Ga2SeTe2 (space group Cc, no. 9) | HSE | theoretical smallest direct gap: 2.035 eV [measured: Ga2SeTe2 (defect zincblende with ordered vacancy planes, F-43m): band gap = 1.22 eV (optical transmission and reflectance)]
NaCdSbS3 (space group C2/c, no. 15) | GGA-PBEsol | theoretical smallest direct gap: 1.396 eV